Compound & Space group & System & Functional & Remark & Magnetic moment [μ_B/atom] & observed \\
\hline
monoclinic Li7Mn4CoO12 & C2, monoclinic & under biaxial strain of +1% in the (001) plane & LDA & not the ground state & 0.56 & - \\
monoclinic Sc2CoMoO6 & C2/m, monoclinic & - & optB88-vdW & - & 0.28 & - \\
trigonal MoVSeTe3 & P3m1, trigonal & - & r²SCAN & - & 0.17 & - \\
cubic perovskite SrCoO3 & Pm-3m & -2.4% biaxial strain in the (001) plane & optB88-vdW & - & 0.51 & SrCoO3 (Pm-3m): net moment = 0.5 μB/atom (on a bulk sample) \\
hexagonal YNi3Sn2 & P-62m, hexagonal & - & PBE & - & 0.00 & - \\
tetragonal TiVO4 & I-4m2, tetragonal & under biaxial strain of +2% in the (110) plane & r²SCAN & - & 0.17 & - \\
monoclinic CoCu3Al5 & P2/m, monoclinic & at a pressure of 2 GPa & PBEsol & - & 0.05 & - \\
Ba4AuMnO6 & Cmcm & - & PBE+U & - & 0.33 & - \\
monoclinic CrMoAl8 & C2/m, monoclinic & - & MS2 & - & 0.10 & - \\
Li2CoCl4 & Cmmm & +1.5% uniaxial strain along [010], other dimensions held & r2SCANh & - & 0.43 & unstrained Li2CoCl4 (Cmmm): saturation moment per atom = 0.34 μB (powder, in a saturating field, 2.5 K, SQUID magnetisation at 70 kOe) \\
antiperovskite Cr3PtN & - & under biaxial strain of +1.2% in the (111) plane & PBE & - & 0.33 & - \\
Heusler MnCo2Ge & - & at the lattice parameters of MnCo2Si & LDA & - & 1.25 & unstrained MnCo2Ge (Fm-3m): saturation moment per atom = 1.232 μB \\
orthorhombic VMn3O8 & Pmmm, orthorhombic & under biaxial strain of +0.5% in the (010) plane & LDA & - & 0.28 & - \\
orthorhombic MoFeNi2P2 & Amm2, orthorhombic & - & PBE & - & 0.32 & - \\
cubic perovskite potassium manganese fluoride & - & alternating spin-up and spin-down (110) planes & rev-vdW-DF2+U & - & 0.00 & - \\
FePtNi & P3m1 & +0.8% biaxial strain in the (11-20) plane & PBEsol & - & 1.25 & - \\
rhombohedral CrHfC2 & R-3m, rhombohedral & at the lattice parameters of CrNbC2 & PBE & - & 0.34 & - \\
CrMnSbO6 & P42nm & - & PBE+U & - & 0.00 & - \\
hexagonal RbVCl3 & P63/mmc, hexagonal & - & LDA & - & 0.52 & - \\
cubic SrMn3Ir4O12 & Im-3, cubic & - & PBE+U & - & 0.55 & - \\
rhombohedral CrAlCl6 & R3, rhombohedral & - & LDA & - & 0.38 & - \\
triclinic Sr4VMo2O12 & P-1, triclinic & - & r²SCAN & - & 0.05 & - \\
cubic CaTaFe4 & F-43m, cubic & under biaxial strain of +2% in the (001) plane & PBEsol & - & 0.99 & - \\
manganese selenide & - & 2D sheet, at the lattice parameters of FeSe & LDA & - & 0.66 & - \\
rhombohedral Mn3SnN & R-3m, rhombohedral & under biaxial strain of +1.5% in the (0001) plane & WC & - & 0.00 & unstrained Mn3SnN (perovskite, Pm-3m): saturation moment per atom = 0.396 μB (ferromagnetic, per Mn atom) \\
rhombohedral CuCo & R-3m, rhombohedral & - & vdW-DF-cx & - & 0.75 & - \\
Re3Co5 & Pmm2 & +2.4% biaxial strain in the (010) plane & PBEsol & - & 0.61 & - \\
monoclinic Mn2Ti2O7 & C2/m, monoclinic & - & PBE+U & - & 0.00 & - \\
MnP-type FeP & Pnma & +1.12% shear strain between [010] and [001] & PW91 & - & 0.00 & - \\
Ti3VO8 & C222 & -1% uniaxial strain along [100] & PBEsol & - & 0.08 & - \\
CrNbN2 & R-3m & - & PBEsol & - & 0.47 & - \\
tetragonal Mn2PtPd5 & P4/mmm, tetragonal & at the lattice parameters of Mn2PtNi5 & rSCAN & - & 1.08 & - \\